Within DFT (PBEsol), SnSi2Ge3 (Pm) is found to have a lattice constant a of 7.025 Å, a lattice constant b of 4.057 Å and a lattice constant c of 9.918 Å.
Ga_Zn in O12 Si3 W1 Zn3 (R3) (substituted fraction x = 1/6) was studied in HSE06 hybrid DFT, where its lattice constant a equals 11.04 Å, its lattice constant c equals 7.399 Å, its mean distance from the doped site to its 4 nearest neighbours equals 1.856 Å and its change in volume per atom equals 0.004 %.
Zr_Ti (next to 4 Ga and 8 Ti) in Ga1 Ti2 (Cmcm) (substituted fraction x = 1/24) was studied in r2SCAN meta-GGA, where its lattice constant a equals 3.041 Å, its lattice constant b equals 14.03 Å, its lattice constant c equals 4.578 Å, its mean distance from the doped site to its 12 nearest neighbours equals 2.887 Å and its change in volume per atom equals 1.133 %.
Within r2SCAN meta-GGA, Ag1 La2 Sn2 (P4/mbm) is found to have a lattice constant a of 7.775 Å, a lattice constant c of 4.835 Å, a density of 7.081 g/cm³, a mean distance to the nearest neighbour of 3.064 Å and a shortest distance between two atoms of 2.912 Å.
Within r2SCAN meta-GGA, Al1 B1 Cu2 S4 (I-4) is found to have a lattice constant a of 5.123 Å and a lattice constant c of 9.848 Å.
Li_Nb in A15 Nb3Si (substituted fraction x = 1/24) was studied in r2SCAN meta-GGA, where its lattice constant a equals 5.091 Å, its mean distance from the doped site to its 14 nearest neighbours equals 2.981 Å and its change in volume per atom equals -0.410 %.
As_Se (next to 1 Nb and 2 Ti) in a sheet of Nb2 Se6 Ti1 (substituted fraction x = 1/18) was studied in r2SCAN meta-GGA, where its lattice constant a equals 3.519 Å, its lattice constant b equals 18.37 Å, its height between the outermost atoms equals 3.376 Å, its mean distance from the doped site to its 3 nearest neighbours equals 2.568 Å and its change in area per atom equals 0.059 %.
Al2 Ga4 P3 Sb3 (Cm) was studied in r2SCAN meta-GGA, where its lattice constant a equals 13.55 Å, its lattice constant b equals 4.101 Å, its lattice constant c equals 11.63 Å and its β of the conventional cell equals 115.0 °.
Within DFT (PBEsol), Co3 Fe1 (P-3m1) is found to have a lattice constant a of 2.449 Å, a lattice constant c of 15.70 Å, a density of 9.472 g/cm³, a mean distance to the nearest neighbour of 2.406 Å and a shortest distance between two atoms of 2.338 Å.
Experiment gives ScNi (Pm-3m) a = 3.171 Å (polycrystal, X-ray diffraction). Within r2SCAN meta-GGA, ScNi (Pm-3m) is found to have a lattice constant a of 3.147 Å, a density of 5.523 g/cm³, a mean distance to the nearest neighbour of 2.725 Å and a shortest distance between two atoms of 2.725 Å.
Within r2SCAN meta-GGA, F_O (site 1 of 3) in γ-Ti3O5 (substituted fraction x = 1/20) is found to have a lattice constant a of 10.07 Å, a lattice constant b of 5.086 Å, a lattice constant c of 7.213 Å, a mean distance from the doped site to its 4 nearest neighbours of 2.248 Å and a change in volume per atom of 1.059 %.
Within DFT (PBEsol), W_Mn in Cr1 Fe1 Ga1 Mn1 (F-43m) (substituted fraction x = 1/8) is found to have a lattice constant a of 5.655 Å, a mean distance from the doped site to its 8 nearest neighbours of 2.524 Å and a change in volume per atom of 1.977 %.
As measured, C1 Co1 Y1 (P42/mmc) has a = 3.65, c = 6.864 Å. Within r2SCAN meta-GGA, C1 Co1 Y1 (P4_2/mmc) is found to have a lattice constant a of 3.634 Å and a lattice constant c of 6.911 Å.
Zr_Hf in Ba2 Hf1 La1 O6 (C2/m) (substituted fraction x = 1/4) was studied in r2SCAN meta-GGA, where its lattice constant a equals 10.66 Å, its lattice constant b equals 6.152 Å, its lattice constant c equals 6.227 Å, its mean distance from the doped site to its 6 nearest neighbours equals 2.101 Å and its change in volume per atom equals 0.211 %.
rock-salt InAs was studied in DFT (PBEsol), where its lattice constant a equals 5.656 Å.
B4 Ir3 Zr1 (P6_3/m) was studied in r2SCAN meta-GGA, where its lattice constant a equals 7.592 Å and its lattice constant c equals 3.524 Å.